PbFCl-type BaFBr by PBE+D3 → mean electron effective mass 0.58 m_e
cubic PbTiO<sub>3</sub> [Pm-3m, No. 221] by r2SCAN meta-GGA → volume 12.2 Å³/atom; vs measured: PbTiO3 (P4mm): volume 12.66 Å³/atom (90 K, diffraction)
zinc-blende GeC [F-43m], +1.2% uniaxial strain along [111] by GFN1-xTB (tight binding) → calculated band gap 2.89 eV
cubic SrZrO<sub>3</sub>, 5 GPa by B3LYP → calculated band gap 5.28 eV
TaNbS2Te2 [P3m1] by MACE-MPA-0 (machine-learned potential) (remark: doubtful: it includes the strain energy of another functional's geometry) → formation energy -0.69 eV/atom
hexagonal Ni<sub>2</sub>Ge [P6<sub>3</sub>/mmc, No. 194], 15 GPa by DFT (PBEsol) → volume 10.7 Å³/atom
wolframite-type ScNbO4 [P2/c], -1% biaxial strain in the (001) plane by rSCAN → calculated band gap 3.79 eV; vs measured: unstrained ScNbO4 (monoclinic wolframite-type, P2/c): band gap 4.8 eV (powder, UV-vis diffuse reflectance)
rock-salt ScSb by DFT-LDA → volume 23.7 Å³/atom; vs measured: volume 25.14 Å³/atom (diffraction)
tetragonal LaBiAl<sub>2</sub>O<sub>6</sub> [P4/nbm, No. 125] by AM05 (remark: doubtful: it includes the strain energy of another functional's geometry) → formation energy -2.74 eV/atom
zinc-blende AlP [F-43m], +0.8% biaxial strain in the (001) plane by r2SCAN meta-GGA → mean electron effective mass 0.33 m_e
L12 PdCo<sub>3</sub> by DFT (PBEsol) (remark: doubtful) → density 10.16 g/cm³
Mg8SSe4Te3 [P3m1] by PET-OMat-S (machine-learned potential) (remark: without LO-TO splitting) → highest zone-center phonon frequency 362 cm-1
orthorhombic ordered Ge<sub>0.5</sub>Si<sub>0.5</sub>O<sub>2</sub> [Cmmm, No. 65], biaxial ε<sub>∥</sub> = +1.6%, (001) plane by vdW-DF2 → volume 9.7 Å³/atom
kappa-Co<sub>3</sub>AlC by DFT (PBEsol) → calculated band gap 0.00 eV
cubic CdZn<sub>2</sub>Sn [F-43m, No. 216] by PET-OMat-S (machine-learned potential) → formation energy 0.16 eV/atom
cubic ordered Mg<sub>0.75</sub>Zn<sub>0.25</sub>O [Pm-3m, No. 221] by WC (remark: doubtful: it includes the strain energy of another functional's geometry) → energy relative to the P4/mmm structure -2.71 meV/atom